## Ni3Au3Pd2 (C222, No. 21)
r2SCAN+rVV10 results
density of electronic states g(E) within roughly 0.4 eV on either side of the Fermi level: 0.801 states/eV per atom
spin polarization ratio near the Fermi energy: -63.71 %
maximum local spin moment: 0.929 Bohr magnetons
energy of mixing ΔE_mix (reference states: Ni3Pd and Au3Pd, both in space group I4/mmm): 95.18 meV/atom

## Ga2BiSb (P-4m2, No. 115)
AM05 results
average volume per atom: 30.3 Å^3/atom

## Sc2S (P-3m1, No. 164), uniaxially strained by +1.2% along [1-100]
TM results
average volume per atom: 20.6 Å^3/atom

## SrZnOTe (P63mc, No. 186)
r2SCAN+D3(BJ)-ATM results
directionally averaged hole effective mass (harmonic mean): 0.345 m₀

## MgZn3S2Te2 (R3m, No. 160)
SCAN0 results
calculated energy gap: 2.32 eV

## Ti2TaMo3 (Cmm2, No. 35)
PET-OMAD-S (machine-learned potential) results
remark: without LO-TO splitting
highest Γ-point phonon frequency: 241 1/cm

## HfZnNi (I4mm)
DFT (PBEsol) results
Debye temperature ΘD from the average sound velocity: 252.5 K

## Ta2O5 (Pmmn), +3% uniaxial strain along [010]
GW (G₀W₀@r2SCAN) results
calculated lowest direct bandgap: 4.389 eV
measured: unstrained Ta2O5 (Amm2): band gap 4.0 eV (powder, diffuse reflectance)